crystal	symmetry	system	method	remark	result	observed
YInO3	P63cm	-	LDA	doubtful: it includes the strain energy of another functional's geometry	formation energy -2.87 eV atom⁻¹	-
tetragonal WPd8	I4/mmm	(110) face, 5.8 Å slab	SevenNet-0 (machine-learned potential)	-	surface energy per unit area 1.42 J/m²	-
monoclinic Ag2Al2SSe3	C2	I-for-S substitution, 1 out of 4	HSE06	-	calculated width of the largest electronic gap close to EF 2.296 eV; calculated ε(lowest unoccupied) − ε(highest occupied) 0.000 eV	-
trigonal La3BiSe2	P-3m1	(10-10) face, 7.6 Å slab	SCAN+rVV10	-	ionisation energy 3.06 eV	-
orthorhombic SbAsTe3	Pnma	2D form, N = 3 layers	TASK	-	electron affinity 3.79 eV	-
monoclinic PdNiAu2Sn6	P2_1/c	-	PBEsol	-	formation energy -0.25 eV atom⁻¹	-
W5S7Se3	-	2D form	HSE06	doubtful	electron affinity 3.41 eV	-
V4AgS8	I-4m2	(001) surface, 4.8 Å film	r2SCAN	-	magnetic moment per atom 0.38 μB per atom	-
orthorhombic Cs2Se3	Cmc2_1	-	r2SCAN	-	density 4.265 g/cc; average nearest-neighbour interatomic distance 2.868 Å; cell parameter a 8.051 Å; unit-cell edge length b 11.64 Å; cell length c 8.357 Å; mean shortest distance from Se to any other atom 2.380 Å	a = 8.015, b = 11.406, c = 8.282 Å (diffraction, on the paper's own axes)
C40 tantalum digermanide	-	-	WC	doubtful: it includes the strain energy of another functional's geometry	formation energy -0.27 eV atom⁻¹	-
tetragonal MnBeSe2	P-4m2	-	r2SCAN	-	magnetic moment per atom 1.25 μB per atom	-
rhombohedral AgNCO	R-3	Cd-for-Ag substitution, 8.33% Cd substitution	PBEsol	doubtful: the cell isn't fully relaxed	calculated width of the largest electronic gap close to EF 1.571 eV; calculated ε(lowest unoccupied) − ε(highest occupied) 0.104 eV	-
rhombohedral SrMg2Au4Al	R-3m	-	r2SCAN	-	density of states within about 0.4 eV of the Fermi energy 0.332 states/eV per atom	-
hexagonal Hf3ZrIn3	P6_3/m	(0001) face, 5.0 Å slab	HSE06	-	workfunction 3.93 eV	-
Mg3ZnV2O8	R-3m	-	BEEF-vdW	-	largest local magnetic moment (spin contribution) 0.980 μB	-
orthorhombic Ti7Rh	Immm	(100) face, 7.7 Å slab	vdW-DF3-opt2	-	density of states within about 0.2 eV of the Fermi energy 1.522 states/eV per atom	-
SrPuO4	R-3m	Ta substituting for Pu, 1 in 4	r2SCAN	doubtful: the cell isn't fully relaxed	density of states within about 0.4 eV of the Fermi energy 0.032 states/eV per atom; spin polarization near the Fermi level 93.04 %; net μ_spin per cell 5 μB; largest local magnetic moment (spin contribution) 2.572 μB	-
trigonal ZrIrAs	P31m	-	rMGGAC	-	density of states within about 0.4 eV of the Fermi energy 0.556 states/eV per atom	-
rhombohedral GeSe (germanium monoselenide)	R-3m	2D form, 1-layer slab	WC	doubtful: it includes the strain energy of another functional's geometry	formation energy -0.12 eV atom⁻¹	-
monoclinic RbGeBr2I	P2_1/m	Te-for-I substitution, 1 out of 6	HSE06	doubtful: it includes the strain energy of another functional's geometry	substitution energy 1.67 eV	-
monoclinic PdNi3N	C2/m	neutral Ni-site vacancy (site 2 of 3), 30 atoms per supercell	HSE06	-	density of states within about 0.4 eV of the Fermi energy 0.562 states/eV per atom	-
tetragonal Ni3Fe	P4/mmm	Mn-for-Ni substitution (next to 12 Ni), 1 out of 24	r2SCAN	-	substitution energy -0.76 eV	-
orthorhombic Ca2CdAsSb	Cmc2_1	-	PBEsol	-	energy at which optical absorption first reaches 10 per micrometre 1.553 eV; 589 nm reflectivity 44.37 %; index of refraction n for 589 nm light 4.672; Im(ñ) at 589 nm 1.192; index of refraction n for 193 nm light 1.074; Im(ñ) at 193 nm 1.871	-
cubic MnIr3	Pm-3m	-	PBEsol	-	magnetic moment per atom 0.49 μB per atom	-
trigonal HfZrSe3Te	P-3m1	neutral Se-site vacancy (site 1 of 3), 36 atoms per supercell	OFR2	-	density of states within about 0.4 eV of the Fermi energy 0.362 states/eV per atom	-
monoclinic Zr8N2O3	C2/m	(110) face, 11.0 Å slab	PBEsol	-	density of states within about 0.2 eV of the Fermi energy 0.776 states/eV per atom	-
Ir2Rh	I4/mmm	(110) surface, 9.5 Å film	r2SCAN	-	average nearest-neighbour interatomic distance 2.643 Å; slab thickness between the outermost nuclei 7.540 Å; closest atom–atom distance 2.617 Å	-
Ca4BiTe2I	I4/mmm	(100) surface, 15.8 Å film	LDA	-	ionisation energy 4.38 eV	-
cubic Nb2MoCo	Fm-3m	(110) face, 8.8 Å slab	r2SCAN	doubtful	workfunction 4.44 eV	-
triclinic Bi4YIn3O12	P1	-	rSCAN	doubtful: it includes the strain energy of another functional's geometry	formation energy -1.84 eV atom⁻¹	-
triclinic Pd4Au2Ag	P1	neutral Pd-site vacancy (site 8 of 8), 28 atoms per supercell	MGGAC	-	density of states within about 0.4 eV of the Fermi energy 0.881 states/eV per atom	-
rhombohedral ScIn2CrO6	R3	-	B3PW91	-	mean atomic volume 11.7 Å³/atom	-